formula; space group; measured; theory; result
zincblende zinc monoselenide; F-43m; shear modulus = 29.1 GPa, Young's modulus = 67.2 GPa (cubic), C11 = 87.2 GPa (zinc blende), C12 = 48.8 GPa (cubic, 293 K), C44 = 44 GPa (cubic, 293 K); PET-MAD-S 1.6 (machine-learned potential); "VRH shear modulus G 29.85 GPa; Hill Young's modulus EH 76.94 GPa; C11 86.22 GPa; C12 47.93 GPa; C44 40.20 GPa"
tetragonal Ti2RuFe; P4/mmm; -; MACE-MPA-0 (machine-learned potential); "VRH shear modulus G 103.4 GPa; Hill Young's modulus EH 262.9 GPa; C11 388.6 GPa; C12 80.91 GPa; C13 102.4 GPa; C33 378.0 GPa"
galena (lead sulphide); -; shear modulus = 32.6 GPa (galena, isotropic mean value for mineral), Young's modulus = 70.2 GPa (300 K, from measured sound speeds, ultrasonic pulse-echo), C11 = 127 GPa (galena, single crystal, 298 K), C12 = 29.8 GPa (300 K), C44 = 24.8 GPa (300 K); PBE; "VRH shear modulus G 31.52 GPa; Hill Young's modulus EH 78.88 GPa; C11 127.1 GPa; C12 15.72 GPa; C44 21.12 GPa"
trigonal ScAlAs2; P3m1; -; PET-OMat-S (machine-learned potential); "VRH shear modulus G 12.86 GPa; Hill Young's modulus EH 35.89 GPa; C11 79.72 GPa; C12 40.14 GPa; C13 46.29 GPa; C33 96.20 GPa"
rhombohedral MgZnO2; R-3m; -; rigid-ion Morse (force field); "VRH shear modulus G 106.8 GPa; Hill Young's modulus EH 267.1 GPa; ΔE (vs. Pmn21 phase) -94.80 meV atom⁻¹"
Si7Ge; P-43m; -; GFN1-xTB (tight binding); "VRH shear modulus G 44.71 GPa; Hill Young's modulus EH 113.5 GPa; C11 125.9 GPa; C12 60.01 GPa; C44 54.85 GPa"
trigonal B2NP; P3m1; -; PET-OMat-S (machine-learned potential); "VRH shear modulus G 178.7 GPa; Hill Young's modulus EH 417.5 GPa; C11 423.6 GPa; C12 78.49 GPa; C13 75.21 GPa; C33 604.1 GPa"
tetragonal LaScAl2O6; P4/mmm; -; SevenNet-0 (machine-learned potential); "VRH shear modulus G 94.36 GPa; Hill Young's modulus EH 245.8 GPa; C11 335.7 GPa; C12 157.1 GPa; C13 131.6 GPa; C33 352.2 GPa"
SnTi3Se8; P-4; -; PET-MAD-S 1.6 (machine-learned potential); "VRH shear modulus G 9.10 GPa; Hill Young's modulus EH 22.22 GPa; C11 22.99 GPa; C12 1.98 GPa; C13 12.59 GPa; C33 26.70 GPa"
L12 Ag3Au; -; -; PET-OMat-S (machine-learned potential); "VRH shear modulus G 23.43 GPa; Hill Young's modulus EH 65.04 GPa; C11 113.6 GPa; C12 88.06 GPa; C44 35.17 GPa; Hill-averaged Poisson ratio 0.388"
rhombohedral PdZnPb2O6; R3; -; SevenNet-0 (machine-learned potential); "VRH shear modulus G 37.17 GPa; Hill Young's modulus EH 99.67 GPa; C11 195.7 GPa; C12 114.6 GPa; C13 75.42 GPa; C33 101.3 GPa"
V2Se8I; I422; -; PET-MAD-S 1.6 (machine-learned potential); "VRH shear modulus G 8.15 GPa; Hill Young's modulus EH 21.63 GPa; C11 27.39 GPa; C12 12.56 GPa; C13 5.67 GPa; C33 106.9 GPa"
tetragonal MgTiCo6C2; P4/mmm; -; PBEsol; "VRH shear modulus G 113.5 GPa; Hill Young's modulus EH 294.1 GPa; C11 459.1 GPa; C12 131.4 GPa; C13 138.9 GPa; C33 427.4 GPa"
In4PAs3; Pmm2; -; r2SCAN; "VRH shear modulus G 30.45 GPa; Hill Young's modulus EH 78.27 GPa; Hill-averaged Poisson ratio 0.285; empirically predicted hardness HV 4.598 GPa; aggregate compressional wave velocity VP 4.353 km/s"
rhombohedral Pb3HgSe4; R-3m; -; GFN1-xTB (tight binding); "VRH shear modulus G 40.51 GPa; Hill Young's modulus EH 105.3 GPa; C11 134.4 GPa; C12 49.72 GPa; C13 75.03 GPa; C33 121.8 GPa"
wurtzite indium monoarsenide; -; InAs (F-43m): shear modulus = 29.5 GPa (isotropic average of measured elastic constants), Young's modulus = 76 GPa (polycrystal); PBE; "VRH shear modulus G 24.75 GPa; Hill Young's modulus EH 63.65 GPa; C11 85.29 GPa; C12 36.30 GPa; C13 25.90 GPa; C33 99.36 GPa"
rhombohedral Mg3ZnSe4; R-3m; -; PET-OMat-S (machine-learned potential); "VRH shear modulus G 30.17 GPa; Hill Young's modulus EH 77.51 GPa; C11 105.4 GPa; C12 41.11 GPa; C13 33.22 GPa; C33 113.6 GPa"
rhombohedral ScGa3O6; R3; -; MACE-MPA-0 (machine-learned potential); "VRH shear modulus G 74.68 GPa; Hill Young's modulus EH 197.0 GPa; C11 317.3 GPa; C12 155.6 GPa; C13 108.8 GPa; C33 265.7 GPa"
MgSnSeTe; P4/mmm; -; PET-MAD-S 1.6 (machine-learned potential); "VRH shear modulus G 28.99 GPa; Hill Young's modulus EH 72.57 GPa; C11 92.44 GPa; C12 45.07 GPa; C13 16.71 GPa; C33 98.61 GPa"
hexagonal PtAu; P-6m2; -; PET-MAD-S 1.6 (machine-learned potential); "VRH shear modulus G 32.88 GPa; Hill Young's modulus EH 92.82 GPa; C11 280.8 GPa; C12 160.5 GPa; C13 127.6 GPa; C33 212.5 GPa"
trigonal RuCu2Al6; P-3m1; -; PET-OMat-S (machine-learned potential); "VRH shear modulus G 35.83 GPa; Hill Young's modulus EH 96.04 GPa; C11 146.3 GPa; C12 78.65 GPa; C13 73.08 GPa; C33 160.4 GPa"
monoclinic AgInCl4; C2/m; -; PBE+D3(BJ); "VRH shear modulus G 8.33 GPa; Hill Young's modulus EH 21.77 GPa; Hill-averaged Poisson ratio 0.306"
LiCdPtSn; F-43m; -; PET-MAD-S 1.6 (machine-learned potential); "VRH shear modulus G 32.46 GPa; Hill Young's modulus EH 87.69 GPa; C11 114.2 GPa; C12 89.82 GPa; C44 60.99 GPa; Hill-averaged Poisson ratio 0.351"
orthorhombic NbAlCoNi; Pmmm; -; PET-OMat-S (machine-learned potential); "VRH shear modulus G 53.95 GPa; Hill Young's modulus EH 146.8 GPa; Hill-averaged Poisson ratio 0.361; aggregate compressional wave velocity VP 5.797 km/s; vt (polycrystal) 2.706 km/s; θD from elastic constants 382.1 K"